| Crystal | Space group | Functional | Result | observed |
|---|---|---|---|---|
| tetragonal N<sub>4</sub>NbZr<sub>4</sub> | I4/m, #87 | r²SCAN | states at the Fermi level per eV per atom of its element (Zr 4d) 0.39; states at the Fermi level per eV per atom of its element (Nb 4d) 0.89; states at the Fermi level per eV per atom of its element (N 2p) 0.098 | - |
| monoclinic AuNb<sub>2</sub>Ta<sub>8</sub> | C2/m, #12 | r²SCAN | reflectance (450 nm) 49 %; reflectance (550 nm) 57 %; reflectance (633 nm) 63 %; reflectance (650 nm) 64 % | - |
| monoclinic Mg<sub>2</sub>Pd<sub>4</sub>Sn<sub>3</sub> | C2/m, #12 | r²SCAN | field gradient Vzz (Mg) 1.17 ×10²¹ V/m²; field gradient's asymmetry (Mg) 0.03; quadrupole coupling size (Mg) 5.65 MHz; highest NQR line (Mg) 1.70 MHz | - |
| orthorhombic AsGePZn | I2<sub>1</sub>2<sub>1</sub>2<sub>1</sub>, #24 | HSE | calculated band gap 1.65 eV | - |
| rhombohedral Cr<sub>3</sub>InMg<sub>2</sub>S<sub>8</sub> | R-3m, #166 | r²SCAN | electron mass (in the ab plane) 0.81 m_e; electron mass (along c) 30 m_e | - |
| tetragonal Al<sub>4</sub>SrZn<sub>3</sub> | P4/mmm, #123 | r²SCAN | mean Bader charge (Sr) 1.34 e; mean Bader charge (Zn) -1.50 e; mean Bader charge (Al) 0.79 e | - |
| hexagonal AuNbS<sub>2</sub> | P6<sub>3</sub>/mmc, #194 | r²SCAN | electrons per atom (filled shells, Au 5d) 9.6; band centre from the Fermi level (filled shells, Au 5d) -4.06 eV; electrons per atom (filled shells, Nb 4d) 4.2; band centre from the Fermi level (filled shells, Nb 4d) -3.26 eV; electrons per atom (filled shells, S 3p) 4.5; band centre from the Fermi level (filled shells, S 3p) -4.55 eV | - |
| monoclinic SbSe<sub>2</sub>SnTe | P2<sub>1</sub>/m, #11 | r2SCAN+rVV10 | permittivity at 633 nm (ε1) 17; permittivity at 633 nm (ε2) 12 | - |
| monoclinic K<sub>3</sub>Pu<sub>2</sub>Se<sub>6</sub>Y | C2/m, #12 | r2SCAN+rVV10 | sizes of spin moments (with spin-orbit coupling, Pu) 4.64 μB | - |
| tetragonal Ga<sub>6</sub>NbZr | P4/mmm, #123 | r²SCAN | mean Bader basin volume (Zr) 14.7 Å³; mean Bader basin volume (Nb) 16.1 Å³; mean Bader basin volume (Ga) 16.7 Å³ | - |
| tetragonal Ag<sub>2</sub>La<sub>3</sub>Zn | P4/mmm, #123 | r²SCAN | electrons per atom (filled shells, Zn 3d) 9.9; band centre from the Fermi level (filled shells, Zn 3d) -7.14 eV | - |
| orthorhombic Mg<sub>3</sub>NbRh<sub>4</sub> | Pmmm, #47 | r²SCAN | field gradient Vzz (Nb) 3.95 ×10²¹ V/m²; field gradient's asymmetry (Nb) 0.01; quadrupole coupling size (Nb) 30.6 MHz; highest NQR line (Nb) 5.10 MHz | - |
| FrTlO | C2/m | r2SCAN with spin–orbit coupling | r2SCAN gap with the coupling 1.55 eV | - |
| tetragonal cesium lead tribromide | - | r2SCAN+rVV10 | shear modulus 8.1 GPa; Young's modulus 21.7 GPa; Poisson ratio 0.34; density 4.87 g/cm³; hydrostatic bulk modulus 21.8 GPa; universal anisotropy index 1.7 | CsPbBr3 (Pnma): Young's modulus 15.8 GPa; CsPbBr3 (orthorhombic perovskite, Pnma): bulk modulus 17.5 GPa (300 K, high-pressure synchrotron powder XRD); CsPbBr3 (orthorhombic, Pnma): density 4.87 g/cm³ (300 K) |
| TaCoZn | Cmcm | r²SCAN | elastic constant (C44) 69.8 GPa; elastic constant (C55) 137 GPa; elastic constant (C66) 106 GPa | - |
| NaSrCeF<sub>6</sub> | P3, No. 143 | r2SCAN+U | field gradient Vzz (Na) 1.24 ×10²¹ V/m²; field gradient's asymmetry (Na) 0.00; quadrupole coupling size (Na) 3.13 MHz; highest NQR line (Na) 1.57 MHz; field gradient Vzz (Sr) -0.94 ×10²¹ V/m²; field gradient's asymmetry (Sr) 0.00 | - |